First-principles data

aluminum arsenate in Cmcm by HSE06 -> calculated E_g^dir 5.035 eV
Co₄Cu in I4/m by PBEsol+SOC -> total magnetic moment per atom 1.3 μ_B/atom
Sr2Pt4AgSb3 in P-4m2, -3% uniaxial strain along [001] by PET-MAD-S 1.6 (machine-learned potential) -> strain energy per atom 3.382 meV atom⁻¹, applied uniaxial stress (σ > 0 for tension) -1.511 GPa
Ti4PbC2Se in P-6m2, on the lattice of Zr4PbC2Se by LDA -> density of states within about 0.2 eV of the Fermi energy 0.575 states/eV per atom
NiMgAs in F-43m by PET-OMat-S (machine-learned potential) -> ΔH_f -0.4 eV/atom
AgAuNiSn in P3m1 by r²SCAN -> ΔH_f 0.2 eV/atom
Ti₂N₂S in Cmc2₁, +2% uniaxial strain along [001] by r²SCAN -> total (electronic + ionic) dielectric constant 14
Hf₅Ni₄Ge in P4/mmm by PET-OMat-S (machine-learned potential) -> ΔH_f -0.4 eV/atom
Hf2Zr3N4 in P-3m1 by MACE-MPA-0 (machine-learned potential) -> volume per atom 13 A^3/atom
NiP in Cmcm by PBEsol -> volume per atom 12 A^3/atom [lab value: NiP (Pbca): volume 12.72 Å³/atom (diffraction)]
Gd₂MnIr₄As₃ in P-4m2 by r²SCAN -> total magnetic moment per atom 1.8 μ_B/atom
Ca₂MnI₆ in P-31m, at 0.5 GPa by r2SCAN+rVV10 -> total magnetic moment per atom 0.6 μ_B/atom
C14H22Cl2Cu2N4O2 in P-1, at 2 GPa by rVV10 -> volume per atom 8 A^3/atom [lab value: C14H22Cl2Cu2N4O2 (P-1) at ambient pressure: volume 9.98 Å³/atom (293 K, diffraction)]
Co6NiTi2Si2 in P3m1 by r²SCAN -> density of states within about 0.4 eV of the Fermi energy 0.907 states/eV per atom
C₆H₂Br₂N₂O in P2₁2₁2₁ by DD-r2SCANH -> calculated E_g^dir 4.062 eV
Kr in Fm-3m, at 2 GPa by r²SCAN -> electron effective mass 0.41 m0 [lab value: Kr (solid, Fm-3m) at ambient pressure: electron mass 0.5 m_e (from Wannier series of methyl iodide impurity, impurity absorption spectra)]